| Formula | Symmetry | Case | Theory | Remark | Result | lab value |
|---|---|---|---|---|---|---|
| Fe4Co3Pt | Cmmm | - | r²SCAN | - | electronic DOS in a window of about ±0.2 eV centered on the Fermi energy 0.717 states/eV per atom; spin polarisation of the electronic states near the Fermi level -63.35 %; maximum site-projected spin moment 3.111 Bohr magnetons | - |
| S2 Te3 Zn5 | R3m, #160 | -0.75% [1-100] uniaxial strain | Stillinger-Weber (force field) | - | total energy per atom referenced to zero strain 0.498 meV atom⁻¹; uniaxial stress (+ tensile, − compressive) -0.860 GPa | - |
| Bi1 Te1 | Fm-3m, #225 | (110) plane strained biaxially by +1% | GGA-PBE | without LO-TO splitting | maximum zone-center phonon frequency (no LO-TO splitting) 90 cm-1 | Bi1 Te1 (P-3m1): highest zone-centre phonon = 128 cm⁻¹ (film, Raman at room temperature) |
| Co1 Ni1 Te2 | P-3m1, #164 | - | DFT-LDA | - | computed bandgap 0.00 eV | - |
| Co1 Li1 Sc2 | Fm-3m, #225 | - | SevenNet-0 (machine-learned potential) | without LO-TO splitting | maximum zone-center phonon frequency (no LO-TO splitting) 375 cm-1 | - |
| tetragonal FeSi2 | - | - | GGA-PBE | without LO-TO splitting | maximum zone-center phonon frequency (no LO-TO splitting) 540 cm-1 | - |
| LaAlS3 | R3m | at 4.5 GPa | GGA-PBE | - | V/N 19.8 A^3/atom | - |
| ScNbO2 | R-3m | - | GGA-PBEsol | - | formation energy per atom -2.34 eV/atom | - |
| C1 In2 Mn6 N1 | P4/mmm, #123 | -1.5% (001) biaxial strain, out-of-plane dimension fixed | GGA-PBEsol | - | magnetic moment 0.75 Bohr magnetons per atom | - |
| S2 Se1 Y2 | P-3m1, #164 | - | PBE+D3(BJ) | - | density 3.321 g/cm³; avg. NN distance rNN 2.604 Å; unit-cell edge length a 4.291 Å; length of lattice vector c 10.06 Å; ⟨dNN⟩ (Y site, 4-fold coordination) 2.622 Å | - |
| Ga1 In3 P3 Sb1 | Pm, #6 | - | GGA-PBEsol | - | θD from elastic constants 274.7 K | - |
| Sc2BiAlO6 | R3 | - | DFT-LDA | - | formation energy per atom -3.16 eV/atom | - |
| Li1 Na1 Nb1 O6 Ta1 | R3, #146 | - | PW91 | - | hole effective mass (harmonic mean over directions) 2.909 m_0 | - |
| Bi2 Sb2 Se3 Te3 | Cm, #8 | - | PBE+D3(BJ) | - | formation energy per atom -0.24 eV/atom | - |
| WC-type HfN | - | under 5 GPa pressure | GGA-PBEsol | - | electronic DOS in a window of about ±0.2 eV centered on the Fermi energy 0.728 states/eV per atom; enthalpy relative to the P63/mmc phase 385.6 meV atom⁻¹ | - |
| Hg1 S2 Se2 Zn3 | Pmm2, #25 | - | PET-MAD-S 1.6+D3(BJ) (machine-learned potential) | - | lowest zone-center optical phonon frequency (negative if imaginary) 20.06 cm-1 | - |
| Ga1 In1 N2 | P3m1, #156 | uniaxially strained by +2.4% along [0001], zero transverse strain | PET-OMAD-S+D3(BJ) (machine-learned potential) | - | total energy per atom referenced to zero strain 7.305 meV atom⁻¹; uniaxial stress (+ tensile, − compressive) 7.258 GPa | - |
| Co4FePt3 | I4/mmm | - | AM05 | doubtful | spin polarisation of the electronic states near the Fermi level -70.69 % | - |
| RbKCu2O4 | Amm2 | +1.6% biaxial strain in the (001) plane | GGA-PBEsol | - | unit-cell edge length a 5.514 Å; b-axis length 4.751 Å; length of lattice vector c 11.46 Å; density 3.490 g/cm³; avg. NN distance rNN 2.049 Å; minimum distance from Rb to its nearest neighbors 2.728 Å | - |
| elpasolite Cs2LiYCl6 | Fm-3m | - | DFT-LDA | - | static εr 8.8 | - |
| Al1 Ga1 In4 Sb6 | Pm, #6 | - | r²SCAN | - | computed bandgap 0.19 eV | - |
| VPtS4 | P2/m | at 6 GPa | GGA-PBEsol | - | electronic DOS in a window of about ±0.2 eV centered on the Fermi energy 0.428 states/eV per atom; spin polarisation of the electronic states near the Fermi level 68.86 %; maximum site-projected spin moment 1.087 Bohr magnetons | - |
| Bi4 Se1 Te2 | R-3m, #166 | +1.6% [1-100] uniaxial strain | PBE+D3(BJ) | - | average Poisson strain -0.557 % | - |
| In5 N1 P1 Sb3 | R3m, #160 | - | PET-MAD-S 1.6 (machine-learned potential) | - | C44 16.23 GPa | - |